Calculated properties

hybrid DFT (HSE06) run on Li2TlBiO4 (space group No. 121) (remark: without LO-TO splitting) finished: highest zone-center phonon = 516 cm⁻¹
SevenNet-l3i5 (machine-learned potential) run on Ag3SO4F (space group P-43m), -3% uniaxial strain along [110] finished: volume = 14.6 Å³ per atom
HSE06+D3 run on Be4SeS3 (space group I4mm) finished: highest zone-centre vibration of the computed cell = 706.4 cm⁻¹, energy of mixing from BeSe and BeS in the P4/nmm structure = 3.328 meV/atom
LAK run on L12 VPt3, +1% uniaxial strain along [111] finished: volume = 15.5 Å³ per atom; vs experiment: unstrained VPt3 (Pm-3m): volume = 14.59 Å³/atom (diffraction)
DFT (PBEsol) run on Ca2ScN3 (space group No. 71) finished: formation energy = -0.90 eV per atom
HISS run on CuCl3 (space group No. 12), -1.2% uniaxial strain along [001] finished: largest spin moment on one atom = 0.826 μB
r2SCAN+SOC run on RuPb2 (space group No. 140), at 4.5 GPa finished: density of states within about 0.2 eV of the Fermi level = 0.778 states/eV per atom
DFT-LDA run on CaFeBiHfO6 (space group R3) (remark: not the ground state) finished: largest spin moment on one atom = 3.864 μB
DFT (r2SCAN) run on Li3LaP2 (space group No. 164) finished: volume = 17.8 Å³ per atom
DFT (PBEsol) run on Ra2CdSeO6 (space group Fm-3m) finished: lowest optical phonon at the zone centre (negative if imaginary) = 96.74 cm⁻¹
HISS run on HfPt2Ga (space group P63/mmc) finished: calculated band gap = 0.00 eV
hybrid DFT (HSE06) run on CoTe5 (space group No. 10), at 2 GPa finished: volume = 27.0 Å³ per atom